r²SCAN gives AgCuO₂ (silver copper oxide) (C2/m) a volume per atom of 12.0 Å^3/atom. Experiment gives AgCuO2 (R-3m) a volume of 12.39 Å³/atom (diffraction).
SG4 predicts that Pd₃In intermetallic (Pm-3m) has a volume per atom of 15.6 Å^3/atom.
rVV10 predicts that AlBiIS₄Sb (Cm) has a volume per atom of 26.0 Å^3/atom.
r²SCAN gives Nb₂MoAu₂ intermetallic (I4/mmm) a volume per atom of 17.1 Å^3/atom.
LDA gives InO₂SY (P4mm) a volume per atom of 16.8 Å^3/atom.
HSE06 predicts that Ba₂PdLi intermetallic (R3m) has a volume per atom of 39.4 Å^3/atom.
PBEsol predicts that NiAgAl2 (R3m) has a volume per atom of 14.5 Å^3/atom.
HSE06 predicts that AlAsB₂P₂ (Imm2) has a volume per atom of 14.9 Å^3/atom.
LDA predicts that Fe2SnGe (Immm) has a volume per atom of 12.9 Å^3/atom.
PBEsol gives BaTiNb2O8 (P-3m1) (+3% uniaxial strain along [11-20]) a volume per atom of 16.8 Å^3/atom.
r²SCAN+rVV10 gives ordered In₀.₅Ga₀.₂₅Al₀.₂₅P (P3m1) a volume per atom of 22.8 Å^3/atom.
r²SCAN gives LaAuCo2 (R3m) a volume per atom of 19.7 Å^3/atom.